CrH2O2 [Cmc21, no. 36], isolated sheet, 1-layer slab | LDA+U (remark: not the ground state) | largest spin moment on one atom 3.716 μB
Ga3O6Ti [R3, no. 146] | RPBE | largest spin moment on one atom 0.709 μB
rhombohedral Br3Cr, isolated sheet, 1-layer slab | DFT-LDA | largest spin moment on one atom 3.170 μB
AlB2P3 [Cmc21], neutral B vacancy, 72-atom cell | DFT (PBE) | largest spin moment on one atom 0.116 μB
OZn, (10-10) thin film, ~11 Å thick, outermost Zn replaced by Ni | DFT (PBE) | largest spin moment on one atom 1.490 μB
CrNaSe2 (11-20) surface [R-3m, no. 166], t_film = 7.4 Å | PBEsol+U | largest spin moment on one atom 3.530 μB
CGa2S [R3m, no. 160], neutral vacant Ga site (3-fold site), 28-atom supercell | rVV10 | largest spin moment on one atom 0.165 μB
F4InTi (110) surface [P-43m, no. 215], t_film = 7.2 Å | r2SCAN meta-GGA | largest spin moment on one atom 0.910 μB
Cu2GaO4Sc [P-3m1, no. 164], neutral vacant Cu site, 32-atom supercell | DFT (PBE) | largest spin moment on one atom 0.136 μB
L12 MnPt3 (111) surface, t_film = 4.5 Å | RPBE | largest spin moment on one atom 4.041 μB
BiFeMnO6Ru [R3, no. 146] | DFT (PBE) (remark: not the ground state) | largest spin moment on one atom 3.365 μB
InN7Sc6 [R-3m, no. 166], neutral vacant Sc site (site 1 of 3), 42-atom supercell | DFT-LDA | largest spin moment on one atom 0.128 μB
Ca2MnO6Ti [P4/mmm, no. 123] | LDA+U | largest spin moment on one atom 2.752 μB
KCrO2 [C2/m], neutral H interstitial, 32-atom cell | r2SCAN meta-GGA (remark: doubtful) | largest spin moment on one atom 2.623 μB
AlCr4CuS8 [F-43m, no. 216] | vdW-DF | largest spin moment on one atom 2.877 μB; vs experiment: ordered moment 2.2 μB (for Cr, 2 K, powder neutron diffraction)
GdInN2 (11-20) surface [R-3m, no. 166], t_film = 3.5 Å | r2SCAN meta-GGA | largest spin moment on one atom 6.770 μB